HSE12 predicts that a (101) surface slab of Ag2Cu3 (about 8 Å thick, with In for the outermost Ag) (remark: doubtful) has a density of states within about 0.2 eV of the Fermi level of 0.220 states/eV per atom. r2SCAN gives caesium chromium triiodide (space group Pbcn) a largest spin moment on one atom of 3.816 μB. Measurements on CsCrI3 (β, Pbcn) find an ordered moment of 3.16 μB (for Cr, 1.2 K, neutron diffraction). PBEsol gives iron at the bismuth position (FeBi) in Sr3BiO6 (space group R-3) (1 in 4) a density of states within about 0.4 eV of the Fermi level of 0.761 states/eV per atom, a spin polarisation near the Fermi level of -31.70 %, a net spin moment of the cell of 6.806 μB and a largest spin moment on one atom of 2.178 μB. HSEsol predicts that Ac4Cu2Ag2O4SeS3 (space group Fmm2) has a calculated band gap of 2.25 eV. PBEsol predicts that the (111) surface of L12 Pt3Sn (space group Pm-3m) (6.9 Å film) has a surface energy of 1.50 J/m². rev-vdW-DF2 gives the Ti2MoAl(110) surface (space group P4/mmm) (9.1 Å film) a calculated band gap of 0.00 eV. PET-OMAD-S (machine-learned potential) gives a neutral Mg interstitial in SrMgPt2Si2 (space group P-3m1) (54-atom cell, from the pure elements) a defect formation energy of 1.97 eV. r2SCAN+D3(BJ) predicts that L12 VRh3 has a volume of 13.3 Å³ per atom. In the lab, it shows a volume of 13.55 Å³/atom (diffraction). PET-OMat-S (machine-learned potential) predicts that Ta2Ti3WRu6 (space group Immm) has a bulk modulus of 228 GPa. LDA predicts that the NiAuSn3(110) surface (space group P21/c) (9.2 Å film) has a work function of 4.24 eV. rVV10 predicts that As14In2Te19 (space group P1) (middle pair) has an interaction energy of the pair (negative for attraction) of -0.073 eV. r2SCAN+D3(BJ) predicts that an isolated sheet of HfSn2Se6 (space group R-3) (2 layers) has an ionization potential of 6.42 eV. r2SCAN gives germanium at the antimony position (GeSb) (site 1 of 3) in In2Al2PSb3 (space group Pm) (1 in 12) (remark: doubtful) a substitution energy of 0.52 eV. PBEsol gives the (100) surface of AgIn2PSe2 (space group I-4m2) (4.2 Å film) an ionization potential of 4.58 eV. HSE06 predicts that KBa2BiO5 (space group Immm) has a calculated band gap of 3.08 eV. r2SCAN gives a neutral interstitial hydrogen atom (H_{i}) in Ca3InN3 (space group P63/m) (28-atom cell, from the pure elements) a defect formation energy of -0.31 eV.